First-principles data

PdPtFe<sub>2</sub> (Pmmm); r2SCAN+rVV10 (remark: doubtful: it includes the strain energy of another functional's geometry); formation energy: -0.23 eV/atom
InGaO3 (C2/m); HSE06; theoretical band gap: 3.10 eV [measured: band gap = 3.3 eV (β-Ga2O3 type, approximate)]
Ga<sub>3</sub>PSb<sub>2</sub> (I4/mmm); r2SCAN+rVV10; density of states within about 0.2 eV of the Fermi level: 0.450 states/eV per atom
potassium trisulfide (Cmc2<sub>1</sub>), (001) biaxial strain, ε = +3%; GGA-PBEsol; lattice constant a: 7.379 Å; lattice constant b: 10.30 Å; lattice constant c: 7.148 Å; density: 2.132 g/cm³; mean distance to the nearest neighbour: 2.517 Å; shortest distance from K to its first shell of neighbours: 3.137 Å [measured: K2S3 (Cmc21): a = 7.309, b = 9.914, c = 7.473 Å (diffraction, on the paper's own axes); unstrained K2S3 (Cmc21): density = 2.102 g/cm³]
thortveitite-type Mg2As2O7 (C2/m), +1.5% biaxial strain in the (010) plane; GGA-PBE; energy relative to the unstrained cell: 2.800 meV/atom; mean in-plane stress, positive in tension: 2.438 GPa
tetragonal ordered Ba0.5Ca0.5HfO3 (P4/mmm, #123); HSE06; theoretical smallest direct gap: 5.260 eV
WMo3Te8 (Pmm2); r2SCAN+rVV10; lattice constant a: 3.546 Å; lattice constant b: 14.21 Å; lattice constant c: 6.143 Å; density: 8.005 g/cm³; mean distance to the nearest neighbour: 2.724 Å
Cu<sub>4</sub>ZrLu<sub>2</sub>Ca (R-3m), uniaxially strained by +0.75% along [0001]; MACE-MPA-0 (machine-learned potential); energy relative to the unstrained cell: 0.244 meV/atom; uniaxial stress, positive in tension: 0.532 GPa
Ti<sub>2</sub>ZrHf<sub>3</sub>N<sub>6</sub> (P-1), (001) biaxial strain, ε = -0.8%; r2SCAN+SOC; density of states within about 0.4 eV of the Fermi level: 0.356 states/eV per atom
NiIr<sub>5</sub>Mg<sub>2</sub>B<sub>2</sub> (P4/mbm); GGA-PBE; largest spin moment on one atom: 0.350 μB
Ga<sub>2</sub>NSb (P3m1), at the lattice parameters of Ga<sub>2</sub>NAs; LDA; density of states within about 0.4 eV of the Fermi level: 0.258 states/eV per atom
cubic scandium mononitride, uniaxially strained by +2.4% along [110]; PET-MAD-S 1.6 (machine-learned potential); energy relative to the unstrained cell: 7.466 meV/atom; uniaxial stress, positive in tension: 8.815 GPa
zinc-blende tin carbide (F-43m); AM05; volume: 15.9 Å³/atom
H<sub>4</sub>MgO<sub>2</sub>Cl<sub>2</sub> (C2/m); GGA-PBE; theoretical smallest direct gap: 5.483 eV
Fe3Mn (R-3m); LDA; density of states within about 0.2 eV of the Fermi level: 1.322 states/eV per atom; mean Fermi velocity: 2.780 10⁵ m/s; spin polarisation near the Fermi level: 31.87 %; largest spin moment on one atom: 1.811 μB
MgSiSb2 (R-3m); r²SCAN; density of states within about 0.2 eV of the Fermi level: 0.514 states/eV per atom; mean Fermi velocity: 7.136 10⁵ m/s
Zn<sub>5</sub>S<sub>4</sub>Se (R3m), uniaxially strained by +1% along [1-100]; PET-OMat-S (machine-learned potential); volume: 21.0 Å³/atom
ZnMgO<sub>2</sub> (P3m1), (10-10) biaxial strain, ε = -1%; GGA-PBEsol; static dielectric constant: 16.2
Ge<sub>3</sub>Si<sub>3</sub>N<sub>8</sub> (Cc); optB86b-vdW; electron effective mass: 0.38 m_e
Cs2TaNbO6 (Pmm2), -3.6% biaxial strain in the (001) plane; r²SCAN (remark: doubtful); hole mass (harmonic mean over directions): 1.500 m_e; energy relative to the unstrained cell: 29.81 meV/atom
Pt<sub>5</sub>PdGeSi<sub>5</sub> (Pm); r²SCAN; volume: 14.7 Å³/atom
HgCd<sub>2</sub>Mg<sub>2</sub>Se<sub>5</sub> (P3m1); GGA-PBE; formation energy: -0.78 eV/atom
WZrHf<sub>2</sub>N<sub>4</sub> (P2/m); r2SCAN+rVV10; density of states within about 0.2 eV of the Fermi level: 0.267 states/eV per atom
Zr2Sn2SSe7, sheet; GGA-PBEsol; lattice constant a: 7.390 Å; lattice constant b: 13.27 Å; mean distance to the nearest neighbour: 2.632 Å; height between the outermost atoms: 3.252 Å
beta1-ZnPd, uniaxially strained by +1.6% along [001]; rVV10 (remark: without LO-TO splitting); highest zone-center phonon: 191 cm-1
In<sub>2</sub>NSb (P-4m2); LDA; formation energy: 0.16 eV/atom
NiCo<sub>3</sub>Si<sub>4</sub> (R3), (0001) biaxial strain, ε = +1.5%; GGA-PBEsol; strain normal to the (0001) plane: -1.092 %
rock-salt indium monotelluride; PBEsol+SOC (remark: doubtful); mean Fermi velocity: 9.182 10⁵ m/s
BaCaMg4P4 (P2/m); HSE06; theoretical band gap: 1.91 eV
VNa<sub>2</sub>O<sub>3</sub> (Pnma); PBE+U; theoretical gap between filled and empty bands at the mesh's k-points, which can be wider than the band gap (0 if under 0.1 eV): 2.42 eV
MgCdGe2O4 (R3m); GGA-PBEsol; volume: 13.9 Å³/atom
GaInSc<sub>2</sub>O<sub>6</sub> (R3); GGA-PBEsol; electron effective mass: 0.42 m_e